Computed values

crystal & symmetry & case & experiment & functional & remark & result \\
\hline
CaNi3O4 & Pm-3n & - & - & LDA & - & average DOS within approximately ±0.4 eV of the Fermi level 0.406 states/eV per atom \\
Ca3Au2AgIn3 & P31m & neutral Va_Au, 27-site supercell & - & OFR2 & - & average DOS within approximately ±0.4 eV of the Fermi level 0.532 states/eV per atom \\
Mg3Si2 & P4/mbm & neutral Va_Mg (4-fold site), 40-site supercell & - & SCAN+rVV10 & - & average DOS within approximately ±0.4 eV of the Fermi level 0.254 states/eV per atom \\
Sn3Si5C3Ge5 & Pm & neutral Va_Si (site 2 of 5), 32-site supercell & - & HISS & - & average DOS within approximately ±0.4 eV of the Fermi level 0.115 states/eV per atom \\
Au5Ag4 & I4/mmm & Ga_Au (next to 4 Ag and 8 Au), 1/15 substitution & - & LDA & doubtful & average DOS within approximately ±0.4 eV of the Fermi level 0.311 states/eV per atom \\
Heusler TiCo2Al & Fm-3m & - & ordered moment 0.35 μB (for Co) & WC & - & average DOS within approximately ±0.4 eV of the Fermi level 0.583 states/eV per atom; spin polarization near the Fermi level 39.00 %; highest spin moment of any atom 0.604 μ_B \\
Nb5Al & C2/m & - & - & r2SCAN+D3(BJ)+SOC & - & average DOS within approximately ±0.4 eV of the Fermi level 0.890 states/eV per atom \\
TiTe & Pnma & Cl_Te, 1/16 substitution & - & r2SCAN & - & average DOS within approximately ±0.4 eV of the Fermi level 0.665 states/eV per atom \\
Sr2CuO3 & Immm & Ga substituting for Cu, 1 in 5 & - & PBEsol & doubtful: the average over energy may be far from the value at the Fermi level itself, and can even change the other way & average DOS within approximately ±0.4 eV of the Fermi level 0.145 states/eV per atom \\
Ag3Cu2 & I4/mmm & Au_Cu, 1/10 substitution & - & HSE06 & doubtful & average DOS within approximately ±0.4 eV of the Fermi level 0.199 states/eV per atom \\
Pd2SnTe3Se3 & Cm & neutral Va_Te (5-fold site), 27-site supercell & - & HSE06 & - & average DOS within approximately ±0.4 eV of the Fermi level 0.355 states/eV per atom \\
Zr3CN & R3m & Ti_Zr (next to 3 N), 1/21 substitution & - & PBEsol & - & average DOS within approximately ±0.4 eV of the Fermi level 0.545 states/eV per atom; spin polarization near the Fermi level -2.50 %; net spin magnetic moment per cell 1.388 μ_B; highest spin moment of any atom 0.062 μ_B \\
cubic BaFeO3 & - & - & - & optB88-vdW & - & average DOS within approximately ±0.4 eV of the Fermi level 0.286 states/eV per atom; spin polarization near the Fermi level -31.48 %; highest spin moment of any atom 2.807 μ_B \\
MgPd2As & Pnma & neutral Va_Mg, 32-site supercell & - & HSE06 & - & average DOS within approximately ±0.4 eV of the Fermi level 0.288 states/eV per atom \\
NbIr3 & Pm-3m & Co_Ir, doped with 8.33% cobalt & - & PBEsol & - & average DOS within approximately ±0.4 eV of the Fermi level 0.464 states/eV per atom \\
Mo5Ru8Co & Cm & - & - & r2SCAN+rVV10 & - & average DOS within approximately ±0.4 eV of the Fermi level 0.951 states/eV per atom \\
PtZn2Al & P6_3/mmc & Sn_Al, 1/8 substitution & - & PBEsol & - & average DOS within approximately ±0.4 eV of the Fermi level 0.215 states/eV per atom \\
Au2Cu4Sn5Bi & P3m1 & neutral Va_Cu (next to 3 Bi, 2 Cu and 3 Sn), 36-site supercell & - & HSE06 & - & average DOS within approximately ±0.4 eV of the Fermi level 0.307 states/eV per atom \\
Sc2Co3Cu3Au & Cm & - & - & BEEF-vdW & - & average DOS within approximately ±0.4 eV of the Fermi level 0.688 states/eV per atom; spin polarization near the Fermi level -28.07 %; highest spin moment of any atom 1.303 μ_B \\
Mg2ZrRh & F-43m & - & - & SCAN & - & average DOS within approximately ±0.4 eV of the Fermi level 0.842 states/eV per atom \\
ZrVPt6 & P4/mmm & neutral Va_Zr, 32-site supercell & - & r2SCAN & - & average DOS within approximately ±0.4 eV of the Fermi level 0.712 states/eV per atom; spin polarization near the Fermi level 32.49 %; highest spin moment of any atom 1.562 μ_B \\
Ba2ScP2 & C2/c & neutral Va_Ba, 30-site supercell & - & PBEsol & - & average DOS within approximately ±0.4 eV of the Fermi level 0.562 states/eV per atom \\
W2B & I4/mcm & Re_W, 1/16 substitution & - & optB88-vdW & - & average DOS within approximately ±0.4 eV of the Fermi level 0.554 states/eV per atom \\
HfAuZn4 & P6/mmm & - & - & HSEsol & - & average DOS within approximately ±0.4 eV of the Fermi level 0.303 states/eV per atom \\
SrMgZn & P-6m2 & Cd substituting for Zn, 1 in 12 & - & MS1 & - & average DOS within approximately ±0.4 eV of the Fermi level 0.715 states/eV per atom \\
BaTaO3 & Pm-3m & - & - & v2-sregTM & - & average DOS within approximately ±0.4 eV of the Fermi level 0.239 states/eV per atom \\
Zr10AlSnSb4 & C2 & - & - & r2SCAN & - & average DOS within approximately ±0.4 eV of the Fermi level 0.677 states/eV per atom \\
La2Au4Ga3Si & P-4m2 & neutral N_i, 30-site supercell & - & HSE06 & - & average DOS within approximately ±0.4 eV of the Fermi level 0.365 states/eV per atom \\
L12 Ni3Sn & Pm-3m & Zr substituting for Sn, 1 in 8 & - & HSE06 & - & average DOS within approximately ±0.4 eV of the Fermi level 0.381 states/eV per atom \\
CaAgCu2Ni2 & Imm2 & - & - & r2SCAN & - & average DOS within approximately ±0.4 eV of the Fermi level 0.723 states/eV per atom; GH 51.46 GPa; Young's modulus (Voigt–Reuss–Hill average) 134.5 GPa; ΔE_mix vs. F-43m CaAgCu4 and F-43m CaAgNi4 -6.273 meV atom⁻¹; VRH Poisson's ratio 0.306; longitudinal acoustic velocity (polycrystalline average) 4.929 km s⁻¹ \\
TaWS3Se & - & N_S (site 1 of 3) in a sheet, 1/18 substitution & - & PBEsol & - & average DOS within approximately ±0.4 eV of the Fermi level 0.472 states/eV per atom \\
Zr3NbC4 & Cmmm & neutral Va_C (next to 1 Nb and 5 Zr), 32-site supercell & - & HSE06 & - & average DOS within approximately ±0.4 eV of the Fermi level 0.189 states/eV per atom \\